First-principles data

We ran DFT-r2SCAN on EuHo$_{2}$S$_{4}$ (space group Pnma, No. 62) and found that its mean atomic volume is 24 Å³ per atom. We ran DFT-r2SCAN on Ge$_{2}$LaRhZn (space group I-4m2, No. 119) and found that its mean atomic volume is 19 Å³ per atom. When Cl$_{8}$In$_{2}$Sr (space group P2/c, No. 13) is calculated with r²SCAN+rVV10, the mean atomic volume is 29 Å³ per atom. We ran DFT-r2SCAN on Fe$_{5}$IrNi$_{2}$ (space group I4/mmm, No. 139) and found that its mean atomic volume is 12 Å³ per atom. We ran DFT-r2SCAN on Pt$_{2}$Sc$_{7}$Te$_{2}$ (space group Imm2, No. 44) and found that its mean atomic volume is 22 Å³ per atom. When Cr$_{2}$In$_{2}$S$_{6}$Ti (space group C2/m, No. 12) is calculated with DFT-r2SCAN, the mean atomic volume is 21 Å³ per atom. We ran DFT-r2SCAN on GaHf$_{4}$Zn$_{3}$ (space group Pmm2, No. 25) and found that its mean atomic volume is 18 Å³ per atom. When AgIrLa$_{2}$ (space group Pnma, No. 62) is calculated with DFT-r2SCAN, the mean atomic volume is 27 Å³ per atom. When AgF$_{6}$TlZn (space group P-31c, No. 163) is calculated with DFT-r2SCAN, the mean atomic volume is 15 Å³ per atom. We ran r²SCAN+rVV10 on Rb3Sc3USe8 (space group R-3m) and found that its mean atomic volume is 29 Å³ per atom. We ran r²SCAN+rVV10 on C$_{11}$H$_{9}$F$_{3}$N$_{2}$O$_{3}$ (space group P-1, No. 2) and found that its mean atomic volume is 10 Å³ per atom. When TlPb3S4 (space group Pmmm) is calculated with r²SCAN+rVV10, the mean atomic volume is 26 Å³ per atom. When Al$_{2}$Ba$_{2}$Ge$_{2}$Sr (space group Immm, No. 71) is calculated with DFT-r2SCAN, the mean atomic volume is 31 Å³ per atom. We ran r²SCAN+rVV10 on Br$_{4}$Cs$_{2}$I$_{2}$Ir (space group I4/mmm, No. 139) and found that its mean atomic volume is 35 Å³ per atom. When Sc2Ni2Si3 (space group Cmcm) is calculated with DFT-r2SCAN, the mean atomic volume is 15 Å³ per atom. We ran DFT-r2SCAN on CdCs$_{4}$O$_{12}$U$_{3}$ (space group Im-3m, No. 229) and found that its mean atomic volume is 17 Å³ per atom. When AlGe$_{8}$K$_{5}$ (space group R-3m, No. 166) is calculated with DFT-r2SCAN, the mean atomic volume is 29 Å³ per atom. When YMn2GeC (space group Cmcm) is calculated with DFT-r2SCAN, the mean atomic volume is 15 Å³ per atom. We ran DFT-r2SCAN on Ga$_{3}$RhTi$_{12}$ (space group P4/mmm, No. 123) and found that its mean atomic volume is 16 Å³ per atom. We ran r²SCAN+U on CoO$_{7}$P$_{2}$Zn (space group C2, No. 5) and found that its mean atomic volume is 11 Å³ per atom. As measured, CoO7P2Zn (P21/c) has a volume of 10.92 Å³/atom (294 K, diffraction). We ran DFT-r2SCAN on TaPt (space group P4/mmm) and found that its mean atomic volume is 16 Å³ per atom. We ran DFT-r2SCAN on NaMnPaS4 (space group Imma) and found that its mean atomic volume is 24 Å³ per atom. We ran DFT-r2SCAN on La$_{2}$Pd$_{4}$SnZn$_{3}$ (space group P-4m2, No. 115) and found that its mean atomic volume is 20 Å³ per atom. When Br$_{6}$CaNaPu (space group P-31c, No. 163) is calculated with r²SCAN+rVV10, the mean atomic volume is 33 Å³ per atom. When Fe3Co2Rh2 (space group R-3m) is calculated with DFT-r2SCAN, the mean atomic volume is 13 Å³ per atom. When Ru$_{5}$ZnZr$_{6}$ (space group Immm, No. 71) is calculated with DFT-r2SCAN, the mean atomic volume is 18 Å³ per atom. We ran r²SCAN+U on F$_{3}$O$_{3}$V$_{2}$ (space group P1, No. 1) and found that its mean atomic volume is 12 Å³ per atom. When AsO$_{4}$Pd (space group Cm, No. 8) is calculated with DFT-r2SCAN, the mean atomic volume is 11 Å³ per atom. We ran DFT-r2SCAN on Ag$_{5}$Co$_{2}$La$_{4}$ (space group P2/m, No. 10) and found that its mean atomic volume is 24 Å³ per atom. When GeHf (space group Pnma, No. 62) is calculated with DFT-r2SCAN, the mean atomic volume is 18 Å³ per atom. When RbCuRuF6 (space group C2/c) is calculated with DFT-r2SCAN, the mean atomic volume is 16 Å³ per atom. When Sc2RhCuGa4 (space group Amm2) is calculated with DFT-r2SCAN, the mean atomic volume is 16 Å³ per atom.